Computed values

Within r²SCAN, NaO3Ru (R-3c) (remark: not the ground state; doubtful) is found to have a maximum local spin moment of 1.366 μB.
MgMnMo2O8 (P2) (-0.5% biaxial strain in the (010) plane) was studied in mTASK, where its maximum local spin moment equals 4.600 μB.
Ba2CoZnO2S2 (P3m1) (+1.2% biaxial strain in the (0001) plane) was studied in GGA-PBEsol, where its maximum local spin moment equals 2.318 μB, its strain energy equals 1.863 meV per atom and its average in-plane stress (tensile positive) equals 1.294 GPa.
NbO6Sr2V (C2/m) (spins alternating (001) planes) was studied in HSE, where its maximum local spin moment equals 1.512 μB.
Within HSE, Se3Te5VW3 (P3m1) is found to have a maximum local spin moment of 1.368 μB.
Within HSE06+D3(BJ), Cu2MoCl6 (R-3) (-1.5% biaxial strain in the (0001) plane) is found to have a maximum local spin moment of 1.780 μB.
Within rev-vdW-DF2, C2N2NiSSe (Cm) (spins 120° spiral) is found to have a maximum local spin moment of 1.184 μB.
Within DFT-LDA, MgMn4SeTe4 (R3m) is found to have a maximum local spin moment of 4.722 μB.
Within DFT-LDA, Br6CoPt (C2/m) (spins alternating (110) planes) is found to have a maximum local spin moment of 2.293 μB.
I6InMnSnTl (R3) was studied in HSE, where its maximum local spin moment equals 4.545 μB.
Within mBEEF, Cu2HfMnS4 (Fmm2) is found to have a maximum local spin moment of 4.276 μB.
Within rSCAN, β-oxygen (O) is found to have a maximum local spin moment of 0.587 μB.
Within r²SCAN, Au2CoGeS4 (Pmn21) (remark: not the ground state) is found to have a maximum local spin moment of 2.367 μB.
Within GGA-PBEsol, MnTiF6 (P-1) (-3% biaxial strain in the (010) plane, other dimensions held) is found to have a maximum local spin moment of 4.242 μB, a strain energy of 5.000 meV per atom and an average in-plane stress (tensile positive) of -2.040 GPa.
AuCr2Se4 (Fd-3m) (spins up-up-down-down) was studied in r²SCAN+SOC, where its maximum local spin moment equals 2.946 μB, its max. abs. orbital moment on a single atom equals 0.011 μB and its relative energy (ferromagnetic start = 0) equals 106.0 meV per Cr atom.
Within r²SCAN, FeO4V (C2/m) (remark: not the ground state) is found to have a maximum local spin moment of 3.987 μB. Experimentally, FeO4V (P-1) has an ordered moment of 4.51 μB (for Fe, the largest of three sites, along the ellipse's major axis, at 2 K, by neutron diffraction).
Within HSE, CaFeOTe (P21/m) (+1% biaxial strain in the (001) plane) is found to have a maximum local spin moment of 3.536 μB.
Within HISS, Ba2Fe3O9Sr (P-3m1) (+0.75% shear strain between [11-20] and [1-100]) is found to have a maximum local spin moment of 3.855 μB.
Within GGA-PBEsol, Sr2CrNbO6 (C2/m) (spins alternating (110) planes) is found to have a maximum local spin moment of 2.532 μB and an energy referenced to the state obtained from a ferromagnetic (FM) initial guess of -75.07 meV per Cr atom.
BaFe4O7 (P63/m) (+0.75% uniaxial strain along [1-100]) was studied in r²SCAN (remark: not the ground state), where its maximum local spin moment equals 4.105 μB, its strain energy equals 0.305 meV per atom and its uniaxial stress σ (positive in tension) equals 0.924 GPa.
Within r²SCAN, Pt3CoO4 (Cc) is found to have a maximum local spin moment of 2.570 μB.
Within PBEsol+SOC, AlCr2O6Sc (R3) is found to have a maximum local spin moment of 2.800 μB and a max. abs. orbital moment on a single atom of 0.029 μB.
Within revPBE0, Mn2O6TiZn (R3) (-0.75% biaxial strain in the (0001) plane) is found to have a maximum local spin moment of 4.319 μB.
S2V (Pa-3) was studied in OFR2, where its maximum local spin moment equals 2.442 μB.
Within LDA+U, Li3Na3NiO6Zn2 (P31m) is found to have a maximum local spin moment of 1.757 μB.
alpha-NiMoO4 (C2/m) (+2.4% biaxial strain in the (100) plane) was studied in optB88-vdW, where its maximum local spin moment equals 1.549 μB. When unstrained NiMoO4 (C2/m) is measured, the ordered moment is 1.62 μB (for Ni, 1.5 K, neutron powder diffraction).
Within r²SCAN, GaCoF6 (R-3) (on the lattice of CrCoF6) is found to have a maximum local spin moment of 3.218 μB.
Within rMS-RPBEl, CdCl6CrTl (P312) is found to have a maximum local spin moment of 2.911 μB.
GeMnO2 (P4/nmm) was studied in HSE, where its maximum local spin moment equals 4.499 μB.
Ni3PO7 (R3m) was studied in PBE+U, where its maximum local spin moment equals 1.920 μB.
Within HSE, CrI6LiRb2 (P-3m1) (-2.25% biaxial strain in the (0001) plane, other dimensions held) is found to have a maximum local spin moment of 3.152 μB.
La2FeRhO6 (R-3) was studied in HSEsol, where its maximum local spin moment equals 4.140 μB and its median energy of optical transitions equals 7.131 eV.